Simulation summary

Formula	Symmetry	System	Theory	Result	lab value
LiNb3Cl8 (lithium niobium chloride)	No. 64	-	DFT-r2SCAN	volume 24.1 Å³/atom	-
LiPd3Si2 (lithium palladium silicide)	No. 44	-	DFT-r2SCAN	magnetic moment 0.00 μB/atom	-
Cs2CdSnTe4 (cesium cadmium tin telluride)	No. 121	-	r²SCAN+rVV10	volume 39.0 Å³/atom	-
La6WO12 (lanthanum tungsten oxide)	No. 148	-	G₀W₀@r²SCAN	computed band gap by G0W0 5.01 eV	-
wolframite-type NiWO4(010)	-	-	r²SCAN+rVV10	semilocal electron affinity 4.25 eV; semilocal ionisation energy 6.40 eV	-
Mn3Co4Ge	I4/mmm	(112) surface	DFT-r2SCAN	surface energy 2.17 J/m2	-
Co5Al6	Immm	(101) surface	DFT-r2SCAN	surface energy 2.30 J/m2	-
Li3TaO4	P2/c	-	DD-RSH-CAM with spin-orbit coupling	computed excess of the least direct gap over the band gap by DD-RSH-CAM 0.10 eV	-
KCl (potassium chloride)	-	-	derived from r²SCAN, and from the RPA on the lowest face (on RPBE's orbitals, with r²SCAN's relaxation)	Griffith toughness by the RPA 0.0975 MPa √m	-
Sr3Ga2O6 (strontium gallium oxide)	No. 139	(110) surface	DFT-r2SCAN	surface energy 1.05 J/m2	-
SrPdF5 (strontium palladium fluoride)	No. 15	-	r²SCAN+rVV10	volume 13.1 Å³/atom	-
CaPtGe (calcium platinum germanide)	No. 62	(210) surface	DFT-PBEsol	work function 3.50 eV	-
Tl5Cu14Se10 (thallium copper selenide)	No. 12	-	r²SCAN+rVV10	volume 19.5 Å³/atom	volume 20.10 Å³/atom (293 K, diffraction)
FeB2O4	No. 2	-	r²SCAN+U	shear modulus 88 GPa; Young's modulus 226 GPa	-
Zr2Mn3Ni4	C2/m	-	DFT-r2SCAN	elongation of the equilibrium shape 1.08; flatness of the equilibrium shape 1.04; share of the equilibrium shape on its main form of face 17 %; mean surface energy of the equilibrium shape 1.93 J/m²; formation energy of a 5 nm particle -0.058 eV per atom; sphericity of the equilibrium shape 0.96	-
CuPO3(10-11)	No. 148	-	DFT-r2SCAN	surface energy 0.28 J/m2	-